First-principles data

Crystal, Space group, Case, Functional, Volume [Å³ per atom], measured
Na₂Zn₄W₄SiO₁₆F₆, "C2/m, no. 12", treated as non-magnetic, r²SCANh, 11.5, -
HfTi₂TaN₄, "P-3m1, no. 164", -, DFT-r2SCAN, 10.3, -
ordered Ta₃W₀.₅Mo₂.₅N₄, "Pmm2, no. 25", -, DFT-r2SCAN, 11.6, -
EuTa₂O₆, "Pnma, no. 62", -, DFT-r2SCAN, 13.0, volume 13.12 Å³/atom (diffraction)